formula & symmetry & case & functional & remark & result & measured \\
\hline
AgScZr$_{2}$ & No. 99 & - & HSE06 & - & calculated E$_{g}$ 0.00 eV & - \\
Ag$_{6}$N$_{2}$O$_{6}$SSe & No. 146 & - & HSE06 & - & volumetric mass density 5.963 g/cc; average nearest-neighbour interatomic distance 1.796 Å; a-axis lattice constant 8.505 Å; c lattice constant 11.77 Å; average bond length from Se to its 4 closest atoms 1.673 Å; average bond length from S to its 4 closest atoms 1.510 Å & - \\
SrSnSSe & P4/mmm & - & vdW-DF & - & calculated E$_{g}$ 0.54 eV & - \\
As$_{2}$BaHfO$_{8}$ & No. 12 & - & r²SCAN+D3(BJ)-ATM & doubtful & reciprocal of the direction-averaged inverse hole effective mass 3.588 m₀ & - \\
ordered TiW$_{0.25}$Mo$_{0.75}$C & No. 160 & - & HSE06 & - & E$_{form}$ -0.45 eV atom⁻¹ & - \\
magnesium boron nitride & No. 123 & (001) in-plane biaxial strain of -3% & PBEsol & - & lowest zone-center optical phonon frequency (negative if imaginary) 143.9 cm^-1; directionally averaged lattice thermal conductivity κ$_{L}$ at 300 K 24.93 W/(m K); κ$_{L}$ (⊥ c, 300 K) 29.62 W/(m K); mean κ$_{lat}$ of the monoisotopic crystal at T = 300 K 25.80 W/(m K) & - \\
Pt3P2 & P-4m2 & - & r2SCAN & - & density of states N(E) averaged over approximately E$_{F}$ ± 0.2 eV 0.595 states/eV per atom; ħω_p (directional average) 4.093 eV; Drude plasma frequency for light polarized in the basal plane 4.170 eV; Drude plasma energy ħω_p along the c axis 3.934 eV; orientationally averaged ρλ figure of merit 13.98 10⁻¹⁶ Ω m²; basal-plane ρλ 14.99 10⁻¹⁶ Ω m² & - \\
ordered Zn$_{2}$PbSe$_{2}$Te$_{0.5}$S$_{0.5}$ & No. 8 & - & PET-MAD-S 1.6 (machine-learned potential) & - & E$_{form}$ -0.66 eV atom⁻¹ & - \\
CGeW$_{2}$ & No. 194 & - & PET-OMat-S (machine-learned potential) & - & shear modulus (VRH average) 78.60 GPa; polycrystalline Young's modulus (Hill) 211.8 GPa; elastic constant C$_{11}$ 299.8 GPa; elastic constant C$_{12}$ 167.8 GPa; elastic constant C$_{13}$ 198.1 GPa; elastic constant C$_{33}$ 378.7 GPa & - \\
CaRhSn$_{3}$ & No. 107 & - & PBEsol & - & room-temperature resistivity 35.3 μΩ cm & - \\
AgSnTi$_{6}$ & No. 187 & - & LDA & doubtful: the average over energy may be far from the value at the Fermi level itself, and can even change the other way & density of states N(E) averaged over approximately E$_{F}$ ± 0.2 eV 1.268 states/eV per atom & - \\
indium niobate & No. 30 & ε$_{biax}$ = +2.4% in the (001) plane, all other strains zero & r2SCAN & - & average nearest-neighbour interatomic distance 1.960 Å; shortest O–neighbor distance in the first coordination shell 1.884 Å; maximum distance from O to its first-shell neighbors 2.214 Å & - \\
ordered W$_{0.5}$Mo$_{0.5}$Se$_{2}$ & No. 8 & - & optPBE-vdW & without LO-TO splitting & maximum zone-center phonon frequency (no LO-TO splitting) 323 cm^-1 & - \\
CoFeTa$_{4}$ & No. 97 & applied [110]–[001] shear of +1.5% & r2SCAN & - & density of states N(E) averaged over approximately E$_{F}$ ± 0.2 eV 0.943 states/eV per atom; strain energy 0.708 meV atom⁻¹; shearing stress 0.999 GPa & - \\
CuNaS & No. 187 & - & r2SCAN & - & phonon thermal conductivity along the c-axis at 300 K 1.720 W/(m K); mean κ$_{lat}$ of the monoisotopic crystal at T = 300 K 2.908 W/(m K) & - \\
Li2CdSiSe4 & I-42m & - & LMBJ & - & reciprocal of the direction-averaged inverse hole effective mass 1.520 m₀ & - \\
AgGaPdPt & No. 99 & - & PBEsol & - & orientationally averaged ρλ figure of merit 11.45 10⁻¹⁶ Ω m²; basal-plane ρλ 13.00 10⁻¹⁶ Ω m²; c-axis resistivity–mean free path product 9.253 10⁻¹⁶ Ω m²; ν$_{H}$ 0.356; longitudinal acoustic velocity (polycrystalline average) 4.316 km/s; v$_{t}$ (polycrystal) 2.042 km/s & - \\
GaMgPt$_{2}$ & No. 139 & - & PBEsol & - & E$_{form}$ -0.75 eV atom⁻¹ & - \\
AgBrCl & No. 11 & - & vdW-DF-C09 & - & cell volume per atom 24.6 Å^3/atom & - \\
Mg2ZrLi & P4/mmm & - & PBEsol & - & elastic constant C$_{13}$ 26.48 GPa; elastic constant C$_{33}$ 45.20 GPa; elastic constant C$_{44}$ 40.62 GPa; ħω_p (directional average) 4.539 eV; Drude plasma frequency for light polarized in the basal plane 5.065 eV; Drude plasma energy ħω_p along the c axis 3.240 eV & - \\
La$_{4}$N$_{2}$S$_{3}$ & No. 15 & - & r2SCAN & - & E$_{form}$ -2.23 eV atom⁻¹ & - \\
B$_{4}$V$_{3}$Zr & No. 25 & - & r2SCAN & - & E$_{form}$ -0.79 eV atom⁻¹ & - \\
ZnSiPSb & Cc & - & PBEsol+D3(BJ) & - & cell volume per atom 21.9 Å^3/atom & - \\
S$_{5}$SeZr$_{3}$ & No. 146 & ε$_{biax}$ = +1% in the (0001) plane, all other strains zero & LDA & - & calculated E$_{g}$^dir 1.247 eV & - \\
CdScSe2 & P4/mmm & - & PBEsol & - & E$_{form}$ -1.03 eV atom⁻¹ & - \\
VW2 & C2/m & - & r2SCAN & - & mean bond length between the W site and its 8 nearest neighbours 2.691 Å & - \\
ordered Ba$_{0.5}$Sr$_{0.25}$Ca$_{0.25}$Te & No. 139 & - & LDA & - & longitudinal acoustic velocity (polycrystalline average) 3.649 km/s; v$_{t}$ (polycrystal) 2.066 km/s; elastic-constant Debye temperature T$_{D}$ 205.0 K & - \\
AsLaPt & No. 187 & - & MACE-MPA-0 (machine-learned potential) & - & shear modulus (VRH average) 39.51 GPa; polycrystalline Young's modulus (Hill) 104.4 GPa; elastic constant C$_{11}$ 182.8 GPa; elastic constant C$_{12}$ 98.96 GPa; elastic constant C$_{13}$ 56.03 GPa; elastic constant C$_{33}$ 124.6 GPa & - \\
4H-SiC & P63mc & - & PET-OMAD-S (machine-learned potential) & - & cell volume per atom 10.4 Å^3/atom & SiC (R3m): volume 10.36 Å³/atom (diffraction) \\
GaIn$_{5}$P$_{4}$Sb$_{2}$ & No. 156 & - & PET-MAD-S 1.6 (machine-learned potential) & without LO-TO splitting & maximum zone-center phonon frequency (no LO-TO splitting) 348 cm^-1 & - \\
Ge2SeTe & R3m & +1.5% uniaxial strain along [1-100] & HSE06 & - & calculated E$_{g}$^dir 1.477 eV & - \\
Al$_{2}$GaNiSr$_{2}$ & No. 187 & with the lattice vectors of Sr$_{2}$PdAl$_{2}$Ga & BLYP & - & density of states N(E) averaged over approximately E$_{F}$ ± 0.2 eV 0.760 states/eV per atom & - \\